First-principles data

ZnTe [#181] by MACE-MPA-0 (machine-learned potential) -> atomic volume 26.6 Å³ per atom [lab value: ZnTe (F-43m): volume 28.22 Å³/atom (diffraction)]
MgPb2Se2Te [#164], uniaxial ε_[0001] = +2.4%, ε⊥ = 0 by PET-MAD-S 1.6 (machine-learned potential) -> strain energy 4.117 meV/atom, tension-positive uniaxial stress 1.929 GPa
LiNbO3-type SnZnO3, [11-20] axis strained uniaxially by +1% by PBEsol -> conduction-band effective mass 0.18 mₑ
HgPbTe2 [#160], (0001)-plane biaxial strain: +1.2% by HSE06@PBE -> calculated E_gap 0.90 eV
Li2TaNbO6 [Fm-3m] by MACE-MPA-0 (machine-learned potential) -> heat of formation -2.60 eV per atom
Zr [#72] by SCAN (remark: doubtful: it includes the strain energy of another functional's geometry) -> ΔE vs. BCC -86.38 meV/atom
AlIrRuTi [#99] by MACE-MPA-0 (machine-learned potential) -> lowest q = 0 optical phonon frequency ν_opt (minus sign if imaginary) 130.2 cm^-1
3C-SiC [F-43m], +1% biaxial strain in the (111) plane by PET-OMAD-S (machine-learned potential) -> atomic volume 10.5 Å³ per atom [lab value: unstrained SiC (F-43m): volume 10.35 Å³/atom (diffraction)]
TiS2 [Fm-3m], at 4 GPa by PW91 (remark: doubtful: it includes the strain energy of another functional's geometry) -> enthalpy relative to the P42/nmc phase 82.24 meV/atom
Ga3PAs2 [#44], at the lattice parameters of In3PAs2 by PBEsol -> mean nearest-neighbour distance 2.569 Å, mean Ga-site bond distance (CN = 4) 2.606 Å
AlIn3P3As [#156] by PBEsol -> calculated E_gap 0.57 eV
InBa2SbO6 [#123] by MACE-MPA-0+D3(BJ) (machine-learned potential) -> heat of formation -2.34 eV per atom